Simulation summary

| Formula | Space group | System | Functional | Result | experiment |
|---|---|---|---|---|---|
| HfZr2C2 | R-3m | - | LAK | electronic density of states near the Fermi level (within about 0.2 eV) 0.417 states/eV per atom | - |
| MnSiAl | P4₂/mmc | - | GGA-PBEsol | electronic density of states near the Fermi level (within about 0.2 eV) 0.504 states/eV per atom; spin polarisation of the electronic states near the Fermi level -1.60 %; isotropic shear modulus μ (Hill approximation) 85.16 GPa; VRH-averaged elastic modulus E 214.0 GPa; second-order elastic constant C11 303.0 GPa; second-order elastic constant C12 15.07 GPa | - |
| Y₃ScO | Pm3̄m | - | SG4 | electronic density of states near the Fermi level (within about 0.2 eV) 1.195 states/eV per atom; isotropic shear modulus μ (Hill approximation) 28.76 GPa; VRH-averaged elastic modulus E 75.85 GPa; second-order elastic constant C11 85.11 GPa; second-order elastic constant C12 62.09 GPa; second-order elastic constant C44 52.14 GPa | - |
| AlB₃P₂As₂ | P3m1 | (0001) biaxial strain, ε∥ = +2%, ε⊥ = 0 | r²SCAN | electronic density of states near the Fermi level (within about 0.2 eV) 0.067 states/eV per atom; elastic strain energy 9.906 meV/atom; ⟨σ∥⟩ (tension positive) 5.324 GPa | - |
| LaAl₂Si₂ | P3̄m1 | +1% isotropic strain within the (0001) plane | r2SCAN-L | electronic density of states near the Fermi level (within about 0.2 eV) 0.382 states/eV per atom; elastic strain energy 1.231 meV/atom; ⟨σ∥⟩ (tension positive) 1.184 GPa | - |
| Nb4Au | Fmmm | - | r2SCAN+SOC | electronic density of states near the Fermi level (within about 0.2 eV) 0.874 states/eV per atom | - |
| PdAuAgSn | I-4m2 | - | HSE06 | electronic density of states near the Fermi level (within about 0.2 eV) 0.284 states/eV per atom; average electron speed at the Fermi level 12.04 10⁵ m/s | - |
| Sr₂PtCu₃ | R3̄m | - | GGA-PBEsol | electronic density of states near the Fermi level (within about 0.2 eV) 0.513 states/eV per atom; isotropic shear modulus μ (Hill approximation) 22.46 GPa; VRH-averaged elastic modulus E 61.50 GPa; second-order elastic constant C11 96.58 GPa; second-order elastic constant C12 67.29 GPa; second-order elastic constant C13 63.03 GPa | - |
| HfZrMoRh | F4̄3m | - | optB88-vdW | electronic density of states near the Fermi level (within about 0.2 eV) 0.812 states/eV per atom; average electron speed at the Fermi level 3.990 10⁵ m/s | - |
| Ti₄IrAg | P4/mmm | - | HSE06 | electronic density of states near the Fermi level (within about 0.2 eV) 0.341 states/eV per atom; isotropic shear modulus μ (Hill approximation) 84.03 GPa; VRH-averaged elastic modulus E 212.3 GPa; second-order elastic constant C11 304.1 GPa; second-order elastic constant C12 69.90 GPa; second-order elastic constant C13 111.1 GPa | - |
| Ca₂Cu₃ | Immm | - | WC | electronic density of states near the Fermi level (within about 0.2 eV) 0.496 states/eV per atom | - |
| PdCoO₂ delafossite | - | shear strain of +2.4% between the [112̄0] and [0001] directions | GGA-PBEsol | electronic density of states near the Fermi level (within about 0.2 eV) 0.191 states/eV per atom; average electron speed at the Fermi level 4.466 10⁵ m/s; direction-averaged Drude plasma frequency 3.555 eV; (ρλ)_avg over directions 22.59 10⁻¹⁶ Ω m²; elastic strain energy 1.123 meV/atom; shearing stress 1.487 GPa | PdCoO2 (R-3m): plasma energy = 4.13 eV (in the basal plane, at 295 K, from the optical conductivity, on a single crystal) |